Calculated properties

compound	space group	system	functional	remark	result	experiment
SnS2	-	two-dimensional (2D) nanosheet	r2SCAN meta-GGA	-	electron affinity 5.15 eV	-
2H-SiC	-	(0001) in-plane biaxial strain of +2%	DFT (PBEsol)	-	volume 10.7 Å³ per atom	unstrained SiC (P63mc): volume 10.34 Å³/atom (diffraction)
cubic AlLaO3	-	-	PET-OMat-S (machine-learned potential)	-	bulk modulus 192 GPa	AlLaO3 (R-3c): bulk modulus 190 GPa
trigonal ZnSiN2	P3m1	+1.5% (0001) biaxial strain, out-of-plane dimension fixed	PET-OMat-S (machine-learned potential)	without LO-TO splitting	top optical phonon 962 cm⁻¹	-
rhombohedral Fe2BiAlO6	R3	-	DFT (PBEsol)	-	mean electron mass 1.64 electron masses	-
hexagonal HfCdRb2Se4	P-6m2	+1.5% (0001) biaxial strain, out-of-plane dimension fixed	optB88-vdW	doubtful	density of states within about 0.2 eV of the Fermi level 0.576 states/eV per atom	-
rhombohedral AuYO3	R32	-	DFT (PBEsol)	-	density of states within about 0.2 eV of the Fermi level 0.837 states/eV per atom	-
trigonal ordered In0.5Al0.5P0.5Sb0.5	P3m1	(11-20) in-plane biaxial strain of -1%	r2SCAN meta-GGA	-	density of states within about 0.2 eV of the Fermi level 0.035 states/eV per atom	-
trigonal Hg2CdSTe2	P3m1	-	MACE-MPA-0 (machine-learned potential)	-	volume 33.7 Å³ per atom	-
monoclinic ReNiS4	P2/m	-	PET-OMat-S (machine-learned potential)	doubtful: it relaxed to a cell whose proportions differ from the given one's by over 8%	energy of formation -0.24 eV per atom	-
monoclinic ordered W0.25Mo0.75S1.5Se0.5	Cm	pressure: 4 GPa	PBE+D3(BJ)	-	hole mass (harmonic mean over directions) 0.647 m_e	-
tetragonal IrLaKO4	I4mm	-	DFT (PBEsol)	-	lattice constant a 3.905 Å; lattice constant c 12.51 Å; density 7.557 g/cm³; mean distance to the nearest neighbour 2.105 Å	-
trigonal ordered In0.5Al0.5N	P3m1	pressure: 15 GPa	DFT (PBEsol)	without LO-TO splitting	top optical phonon 790 cm⁻¹	-
hexagonal ordered In0.5Ga0.5S	P-6m2	with the lattice vectors of InGaSe2	SevenNet-0+D3(BJ) (machine-learned potential)	-	elastic constant C11 54.19 GPa; elastic constant C12 15.34 GPa; elastic constant C13 -2.18 GPa; elastic constant C33 -1.20 GPa; elastic constant C44 4.05 GPa	-
trigonal AlScP2	P3m1	-	DFT-LDA	-	bulk modulus 76 GPa	-
RhIrO4	Cmmm	+2% biaxial strain in the (100) plane, other dimensions held	PW91	-	density of states within about 0.2 eV of the Fermi level 0.566 states/eV per atom; energy relative to the unstrained cell 17.07 meV/atom; mean in-plane stress, positive in tension 11.81 GPa	-
In4N3Sb	Pmm2	-	DFT (PBEsol)	doubtful	density of states within about 0.2 eV of the Fermi level 0.160 states/eV per atom	-
tetragonal MoWO5	I4mm	-	LAK	doubtful: it includes the strain energy of another functional's geometry	energy of formation -2.06 eV per atom	-
tetragonal Ni4MnCo2Fe	P-4m2	-	PET-OMat-S (machine-learned potential)	-	volume 11.1 Å³ per atom	-
cubic ZrCu	Pm-3m	(111) in-plane biaxial strain of -1%	DFT (PBE)	-	mean Fermi velocity 3.002 10⁵ m/s	-
trigonal AlNbTiC	P-3m1	under uniaxial strain of +3.6% in the [0001] direction	r2SCAN meta-GGA	-	density of states within about 0.2 eV of the Fermi level 0.285 states/eV per atom; energy relative to the unstrained cell 14.56 meV/atom; uniaxial stress, positive in tension 9.192 GPa	-
orthorhombic Pb2CdAg5	Pmm2	-	r2SCAN meta-GGA	-	volume 20.9 Å³ per atom	-
rhombohedral MoCrN2	R-3m	-	optB88-vdW	not the ground state	volume 9.7 Å³ per atom	-
hexagonal NbHfN2	P-6m2	-	PET-MAD-S 1.6 (machine-learned potential)	-	lowest optical phonon at the zone centre (negative if imaginary) 156.2 cm⁻¹	-
hexagonal ordered GaSe0.5S0.5	P6_3mc	+1.5% (0001) biaxial strain, out-of-plane dimension fixed	MACE-MPA-0+D3(BJ) (machine-learned potential)	-	energy relative to the unstrained cell 4.278 meV/atom; mean in-plane stress, positive in tension 1.827 GPa	-
Ba2CoNiTe4	P4mm	-	DFT (PBE)	-	energy of formation -0.88 eV per atom	-
orthorhombic Ni5Pd4Fe2Mn	Pmm2	-	MACE-MPA-0 (machine-learned potential)	without LO-TO splitting	top optical phonon 243 cm⁻¹	-
ordered MoTe1.5S0.5	-	two-dimensional (2D) nanosheet, isotropic in-plane strain of +2.4%	HSE06@PBE	doubtful	electron affinity 3.66 eV	-
In4AlGaSe3S3	Cm	at 1.5 GPa	PBE+D3(BJ)	-	mean electron mass 0.30 electron masses	-
zinc-blende ZnSe	F-43m	-	DFT-LDA	-	volume 22.3 Å³ per atom	volume 22.55 Å³/atom (diffraction)
orthorhombic BiTi8O7	Cmmm	(001) in-plane biaxial strain of -1.2%	DFT (PBE)	-	volume 12.4 Å³ per atom	-
PtNiAgCu5	Pmm2	+1.5% uniaxial strain along [001]	SevenNet-0 (machine-learned potential)	-	energy relative to the unstrained cell 0.776 meV/atom; uniaxial stress, positive in tension 1.323 GPa	-